DFT results

| formula | symmetry | system | theory | remark | result | expt. |
|---|---|---|---|---|---|---|
| Cd₂SSe | R3m | neutral Se monovacancy, 28-atom cell | HSE06@PBE | - | calculated largest eigenvalue gap in the neighborhood of the Fermi level 1.909 eV; calculated gap between the highest occupied and lowest unoccupied levels 1.909 eV | - |
| alpha-cristobalite silica | - | - | PBE0@PBE | - | calculated largest eigenvalue gap in the neighborhood of the Fermi level 8.169 eV; calculated gap between the highest occupied and lowest unoccupied levels 8.169 eV | SiO2 (hexagonal, P3121): band gap 8.9 eV (direct) |
| Ge₃SiO₈ | C2 | - | PBEsol+D3(BJ) | - | calculated largest eigenvalue gap in the neighborhood of the Fermi level 3.856 eV; calculated gap between the highest occupied and lowest unoccupied levels 3.856 eV | - |
| sodium palladium carbide (Na₂PdC₂) | P-3m1 | - | WC | - | calculated largest eigenvalue gap in the neighborhood of the Fermi level 0.793 eV; calculated gap between the highest occupied and lowest unoccupied levels 0.793 eV | smallest direct gap 2.09 eV (powder, diffuse reflectance) |
| magnesium zinc oxide (MgZn₃O₄) | Amm2 | - | HSE06 | - | calculated largest eigenvalue gap in the neighborhood of the Fermi level 2.909 eV; calculated gap between the highest occupied and lowest unoccupied levels 2.909 eV | Mg0.25Zn0.75O (alloy, wurtzite, P63mc): band gap 3.8 eV (film, 300 K, optical absorption) |
| Cd₂Zn₂S₃Se | P3m1 | Al atom occupying a Cd lattice site (next to 1 S and 3 Se), 1 in 8 | PBE+D3 | - | calculated largest eigenvalue gap in the neighborhood of the Fermi level 1.173 eV; calculated gap between the highest occupied and lowest unoccupied levels 0.000 eV | - |
| SnGe3O8 | Immm | - | PBEsol | - | calculated largest eigenvalue gap in the neighborhood of the Fermi level 1.142 eV; calculated gap between the highest occupied and lowest unoccupied levels 1.142 eV | - |
| willemite-II Si3N4 | I-43d | C substituting for N, 6.25% C | r2SCAN | - | calculated largest eigenvalue gap in the neighborhood of the Fermi level 2.366 eV; calculated gap between the highest occupied and lowest unoccupied levels 1.667 eV | undoped Si3N4 (amorphous): band gap 5.0 eV (stoichiometric) |
| GeSi₅ | P-1 | - | HSE06@PBE | - | calculated largest eigenvalue gap in the neighborhood of the Fermi level 1.129 eV; calculated gap between the highest occupied and lowest unoccupied levels 1.129 eV | - |
| silver tetrafluoroaurate | I4/mcm | neutral F monovacancy, 24-atom cell | vdW-DF-cx | - | calculated largest eigenvalue gap in the neighborhood of the Fermi level 0.766 eV; calculated gap between the highest occupied and lowest unoccupied levels 0.072 eV | - |
| Hf₃Si₃N₈ | R3 | Ge atom occupying a N lattice site (next to 2 Si), 1 in 16 | HSE06@PBE | - | calculated largest eigenvalue gap in the neighborhood of the Fermi level 1.397 eV; calculated gap between the highest occupied and lowest unoccupied levels 0.807 eV; total magnetic moment per cell 1 Bohr magnetons; highest spin moment of any atom 0.112 Bohr magnetons | - |
| chalcopyrite magnesium silicon arsenide | - | - | PBEsol | - | calculated largest eigenvalue gap in the neighborhood of the Fermi level 1.058 eV; calculated gap between the highest occupied and lowest unoccupied levels 1.058 eV | optical gap 1.83 eV (at an unstated temperature) |
| lithium nitride hydride | C2/c | C atom occupying a N lattice site, 1 in 4 | HSE06+D3(BJ) | doubtful | calculated largest eigenvalue gap in the neighborhood of the Fermi level 1.056 eV | - |
| Zn₃SSeTe | P3m1 | neutral Zn monovacancy (next to 3 Se and 1 Te), under +0.75% of biaxial strain in the (0001) plane (on the ordered crystal's own axes), 24-atom cell | PBE | - | calculated largest eigenvalue gap in the neighborhood of the Fermi level 0.890 eV; calculated gap between the highest occupied and lowest unoccupied levels 0.000 eV | - |
| 2H-molybdenum disulfide | P6₃/mmc | neutral S monovacancy, 24-atom cell | HSE06 | - | calculated largest eigenvalue gap in the neighborhood of the Fermi level 0.677 eV; calculated gap between the highest occupied and lowest unoccupied levels 0.677 eV | - |
| GaAl2B3N6 | Cm | neutral Al vacancy (4-fold site), 36-atom cell | r²SCAN+D4 | doubtful: the moment doesn't fit the electron count, so bands are partly filled on this k-mesh | calculated largest eigenvalue gap in the neighborhood of the Fermi level 2.061 eV; calculated gap between the highest occupied and lowest unoccupied levels 0.000 eV | - |
| indium aluminum arsenide (InAlAs₂) | R3m | Cd atom occupying an In lattice site (site 2 of 2), 12.5% Cd | PBEsol | - | calculated largest eigenvalue gap in the neighborhood of the Fermi level 0.282 eV; calculated gap between the highest occupied and lowest unoccupied levels 0.000 eV | - |
| β-NaFeO2-type magnesium silicon nitride | - | Sb atom occupying a Si lattice site, 12.5% Sb | HSE06@PBE | - | calculated largest eigenvalue gap in the neighborhood of the Fermi level 2.605 eV; calculated gap between the highest occupied and lowest unoccupied levels 1.191 eV; total magnetic moment per cell 1 Bohr magnetons; highest spin moment of any atom 0.138 Bohr magnetons | undoped MgSiN2 (wurtzite-type superstructure, orthorhombic, Pna21): band gap 5.6 eV (powder, X-ray absorption and emission spectroscopy) |
| w-aluminum nitride | - | neutral H interstitial defect, 48-atom cell | LDA | - | calculated largest eigenvalue gap in the neighborhood of the Fermi level 2.430 eV; calculated gap between the highest occupied and lowest unoccupied levels 0.807 eV | undoped AlN (2H, P63mc): band gap 6.2 eV (direct) |
| Sr3As2O8 | R-3m | neutral O vacancy (2-fold site), 52-atom cell | PBE0+D4 | - | calculated largest eigenvalue gap in the neighborhood of the Fermi level 5.612 eV; calculated gap between the highest occupied and lowest unoccupied levels 5.612 eV | - |
| theta-alumina | - | neutral O monovacancy (site 3 of 3), 30-atom cell | LDA | - | calculated largest eigenvalue gap in the neighborhood of the Fermi level 3.415 eV; calculated gap between the highest occupied and lowest unoccupied levels 3.415 eV | undoped Al2O3 (θ, C2/m): band gap 7.4 eV |
| In3P2As | P3m1 | neutral As vacancy, 24-atom cell | HSE06 | doubtful | calculated largest eigenvalue gap in the neighborhood of the Fermi level 0.421 eV; total magnetic moment per cell 0.500 Bohr magnetons; highest spin moment of any atom 0.059 Bohr magnetons | - |
| yttrium scandium indium nitride (YScInN₃) | I4mm | C atom occupying a N lattice site (next to 4 In, 1 Sc and 1 Y), 1 in 15 | rev-vdW-DF2 | - | calculated largest eigenvalue gap in the neighborhood of the Fermi level 0.375 eV; calculated gap between the highest occupied and lowest unoccupied levels 0.000 eV | - |
| Al2TeSe | - | neutral Se-on-Te antisite in a sheet, 36-atom cell | LDA | - | calculated largest eigenvalue gap in the neighborhood of the Fermi level 1.693 eV; calculated gap between the highest occupied and lowest unoccupied levels 1.693 eV | - |
| ScTlS2 | P63/mmc | - | PBEsol | - | calculated largest eigenvalue gap in the neighborhood of the Fermi level 0.751 eV; calculated gap between the highest occupied and lowest unoccupied levels 0.751 eV | band gap 1.51 eV (optical) |
| lead titanium tin oxide (Pb₂TiSnO₆) | I4mm | F atom occupying an O lattice site (next to 1 Sn), 16.7% F | mBJ | - | calculated largest eigenvalue gap in the neighborhood of the Fermi level 1.783 eV; calculated gap between the highest occupied and lowest unoccupied levels 0.984 eV | - |
| InGa4N5 | I-4 | neutral Ga interstitial, 30-atom cell | HSE06 | - | calculated largest eigenvalue gap in the neighborhood of the Fermi level 0.832 eV; calculated gap between the highest occupied and lowest unoccupied levels 0.536 eV; total magnetic moment per cell 0.998 Bohr magnetons; highest spin moment of any atom 0.146 Bohr magnetons | InGa4N5 (alloy, P63mc): band gap 2.66 eV (film, 45 nm, band-edge photoluminescence peak) |
| hafnium titanate | Pmc2₁ | neutral Ti monovacancy, 24-atom cell | PBEsol | - | calculated largest eigenvalue gap in the neighborhood of the Fermi level 2.931 eV; calculated gap between the highest occupied and lowest unoccupied levels 0.000 eV | HfTiO4 (orthorhombic, Pbcn): optical gap 3.42 eV (film, annealed, indirect allowed transition, XPS Hf:Ti 0.38:0.62, optical absorption) |
| MgZnSSe | P3m1 | - | HSE06 | - | calculated largest eigenvalue gap in the neighborhood of the Fermi level 3.147 eV; calculated gap between the highest occupied and lowest unoccupied levels 3.147 eV | - |
| Al2AsPO8 | I-4 | - | HSE06@PBE | - | calculated largest eigenvalue gap in the neighborhood of the Fermi level 6.674 eV; calculated gap between the highest occupied and lowest unoccupied levels 6.674 eV | - |
| GST124 | R3m | Ag atom occupying a Ge lattice site, 1 in 4 | rev-vdW-DF2 | - | calculated largest eigenvalue gap in the neighborhood of the Fermi level 0.224 eV; calculated gap between the highest occupied and lowest unoccupied levels 0.000 eV | - |
| Mo₂Se₃Te | P3m1 | Ta atom occupying a Mo lattice site (next to 6 Se), 12.5% Ta | r²SCAN+D3(BJ) | - | calculated largest eigenvalue gap in the neighborhood of the Fermi level 0.611 eV; calculated gap between the highest occupied and lowest unoccupied levels 0.000 eV | Mo2Se3Te (alloy, P63/mmc): optical gap 1.42 eV (1 layer, photoluminescence peak) |